DFT results

rigid-ion Morse (force field) predicts that Zr2GeSiO8 (No. 143) (under uniaxial strain of -1.5% in the [11-20] direction) has a mean atomic volume of 25 A^3/atom.

PET-OMAD-S (machine-learned potential) gives GeSi7 (Amm2) a mean atomic volume of 20 A^3/atom.

r²SCAN predicts that B2 RuTi has a mean atomic volume of 14 A^3/atom. Measurements on it find a volume of 14.47 Å³/atom (diffraction).

CHGNet 0.3.0 (machine-learned potential) gives NbVSe4 (No. 65) a mean atomic volume of 23 A^3/atom.

GGA-PBEsol gives Cd2Mg2SeTe3 (No. 47) a mean atomic volume of 25 A^3/atom.

GGA-PBEsol gives HfSi3C4 (No. 156) a mean atomic volume of 12 A^3/atom.

GGA-PBEsol gives AlGa3As3Sb (No. 156) ((10-10) plane strained biaxially by +1.2%) a mean atomic volume of 25 A^3/atom.

GGA-PBEsol gives Al6NbTi (No. 123) a mean atomic volume of 16 A^3/atom.

GGA-PBEsol gives VCsO2 (No. 123) (remark: not the ground state) a mean atomic volume of 17 A^3/atom.

PET-MAD-S 1.6 (machine-learned potential) predicts that TiZrGe2 (No. 38) ((001) plane strained biaxially by -1%) has a mean atomic volume of 17 A^3/atom.

GGA-PBEsol predicts that rutile titania (No. 136) ((110) plane strained biaxially by +1.5%) has a mean atomic volume of 11 A^3/atom. Experimentally, unstrained TiO2 (P42/mnm) has a volume of 10.41 Å³/atom (diffraction).

LDA gives AlIn2P2As (No. 8) a mean atomic volume of 24 A^3/atom.

PET-OMat-S (machine-learned potential) predicts that Cd4S3Te (Amm2) (+1% biaxial strain in the (010) plane) has a mean atomic volume of 29 A^3/atom.

GGA-PBE predicts that W3MoO12 (P4mm) (-0.8% biaxial strain in the (001) plane) has a mean atomic volume of 14 A^3/atom.

SevenNet-l3i5 (machine-learned potential) predicts that TiHfC2 (No. 59) ((010) plane strained biaxially by +0.75%) has a mean atomic volume of 12 A^3/atom.

MACE-MPA-0 (machine-learned potential) gives Al2LuYO6 (No. 146) a mean atomic volume of 10 A^3/atom.

r²SCAN gives orthorhombic copper germanium selenide ((001) plane strained biaxially by -0.5%) a mean atomic volume of 21 A^3/atom. As measured, unstrained Cu2GeSe3 (Cc) has a volume of 21.48 Å³/atom (293 K, diffraction).

GGA-PBE predicts that Pb5STe4 (No. 139) has a mean atomic volume of 34 A^3/atom.

optB88-vdW gives rock salt potassium fluoride (at 4 GPa) a mean atomic volume of 17 A^3/atom. In experiments on KF (Fm-3m) at ambient pressure, the volume is 19.11 Å³/atom (diffraction).

Stillinger-Weber (force field) gives Cd7S6Se (R3m) a mean atomic volume of 25 A^3/atom.

PBE+D3 predicts that Ge2CO2 (No. 119) has a mean atomic volume of 12 A^3/atom.

rev-vdW-DF2 gives AlBN2 (Pm) (-1.2% biaxial strain in the (001) plane) a mean atomic volume of 9 A^3/atom.

PBE+D3(BJ) predicts that InGaSe2 (R3m) (+3% biaxial strain in the (0001) plane) has a mean atomic volume of 28 A^3/atom.

PET-OMAD-S (machine-learned potential) gives TaSi3C2Ge2 (Cm) a mean atomic volume of 14 A^3/atom.